crystal  space group  functional  result  lab value
Cl6HgInU  P-31c  r2SCAN+rVV10  maximum local spin magnetic moment μ_spin within a sphere 1.15 μB  -
Cr3GaPd12  P4/mmm  DFT-r2SCAN  maximum local spin magnetic moment μ_spin within a sphere 3.45 μB  -
CoO9Sr3Ti2  P-3m1  r2SCAN+U  maximum local spin magnetic moment μ_spin within a sphere 0.98 μB  -
BIr6Mn2  Fm-3m  DFT-r2SCAN  maximum local spin magnetic moment μ_spin within a sphere 3.91 μB  -
Ca2Fe(BO3)2  P-1  r2SCAN+U  maximum local spin magnetic moment μ_spin within a sphere 3.45 μB  -
Mn  C2/m  DFT-r2SCAN  maximum local spin magnetic moment μ_spin within a sphere 3.79 μB  Mn (γ): ordered moment 2.3 μB (for Mn, antiferromagnetic state)
AgBiCo2F8  Cmmm  r2SCAN+U  maximum local spin magnetic moment μ_spin within a sphere 2.63 μB  -
ScCrMnC2  C2/m  DFT-r2SCAN  maximum local spin magnetic moment μ_spin within a sphere 1.40 μB  -
Cu4MnPt  C2/m  DFT-r2SCAN  maximum local spin magnetic moment μ_spin within a sphere 3.97 μB  -
β-MnO2  -  r2SCAN+U  maximum local spin magnetic moment μ_spin within a sphere 2.52 μB; average spin splitting in the highest 1 eV of occupied states 0.087 eV; mean spin splitting ⟨ΔEs⟩ of the empty bands (lowest 1 eV) 0.31 eV; energy of the lowest competing magnetic order relative to the lowest altermagnetic order 0.1 meV per magnetic atom  ordered moment 2.34 μB (for Mn)
Cu4Ge3SiO12  Pmm2  r2SCAN+U+rVV10  maximum local spin magnetic moment μ_spin within a sphere 0.73 μB; energy of the lowest competing magnetic order relative to the lowest altermagnetic order -8.0 meV per magnetic atom  -
Ba2LaCu3O7  P4mm  DFT-r2SCAN  maximum local spin magnetic moment μ_spin within a sphere 0.61 μB  -
K2Ni2NpS4  C2/m  DFT-r2SCAN  maximum local spin magnetic moment μ_spin within a sphere 3.05 μB  -
C3Cr4Ni3Zr2  C2/c  DFT-r2SCAN  maximum local spin magnetic moment μ_spin within a sphere 1.47 μB; energy of the lowest competing magnetic order relative to the lowest altermagnetic order -28 meV per magnetic atom  -
Cs2Te3U  C2/m  r2SCAN+rVV10  maximum local spin magnetic moment μ_spin within a sphere 2.18 μB  -
InNi2Sc8  C2/m  DFT-r2SCAN  maximum local spin magnetic moment μ_spin within a sphere 0.46 μB  -
CuS5TiY2  Cmc21  DFT-r2SCAN  maximum local spin magnetic moment μ_spin within a sphere 0.66 μB; energy of the lowest competing magnetic order relative to the lowest altermagnetic order -45 meV per magnetic atom  -
La3SiSn  Cmmm  DFT-r2SCAN  maximum local spin magnetic moment μ_spin within a sphere 0.12 μB  -
La2Fe2Si2N  C2/m  DFT-r2SCAN  maximum local spin magnetic moment μ_spin within a sphere 2.03 μB  -
K3Ag2ZnF9  C2/m  DFT-r2SCAN  maximum local spin magnetic moment μ_spin within a sphere 0.41 μB  -
CaHfIrO6  P-31c  DFT-r2SCAN  maximum local spin magnetic moment μ_spin within a sphere 1.15 μB  -
Co2Y3Zn4  C2/m  DFT-r2SCAN  maximum local spin magnetic moment μ_spin within a sphere 1.61 μB  -
Ag2InSc8  C2/m  DFT-r2SCAN  maximum local spin magnetic moment μ_spin within a sphere 0.23 μB  -
SrCoO3  C2/c  r2SCAN+U  maximum local spin magnetic moment μ_spin within a sphere 0.92 μB; energy of the lowest competing magnetic order relative to the lowest altermagnetic order -1.5 meV per magnetic atom  SrCoO3 (cubic perovskite, Pm-3m): ordered moment 2.1 μB (polycrystal, for Co, electrochemical synthesis)
EuC2  I4/mmm  DFT-r2SCAN  maximum local spin magnetic moment μ_spin within a sphere 6.57 μB  -
FeGa2SrZn  P4/mmm  DFT-r2SCAN  maximum local spin magnetic moment μ_spin within a sphere 2.00 μB  -
AuLa3Si3  Imm2  DFT-r2SCAN  maximum local spin magnetic moment μ_spin within a sphere 0.20 μB  -
AlCoMnRu  F-43m  DFT-r2SCAN  maximum local spin magnetic moment μ_spin within a sphere 3.26 μB  -
Cr4RuRh  F-43m  DFT-r2SCAN  maximum local spin magnetic moment μ_spin within a sphere 0.25 μB; average spin splitting in the highest 1 eV of occupied states 0.085 eV; mean spin splitting ⟨ΔEs⟩ of the empty bands (lowest 1 eV) 0.049 eV; max. current spin polarization P_max 10 %; energy of the lowest competing magnetic order relative to the lowest altermagnetic order 0.0 meV per magnetic atom  -
CuMn3Pd12  P4/mmm  DFT-r2SCAN  maximum local spin magnetic moment μ_spin within a sphere 4.19 μB  -
MnPO4  C2/c  r2SCAN+U  maximum local spin magnetic moment μ_spin within a sphere 3.24 μB; energy of the lowest competing magnetic order relative to the lowest altermagnetic order -0.8 meV per magnetic atom  -
AlCoMnO4  P4122  r2SCAN+U  maximum local spin magnetic moment μ_spin within a sphere 3.96 μB; energy of the lowest competing magnetic order relative to the lowest altermagnetic order -11 meV per magnetic atom  -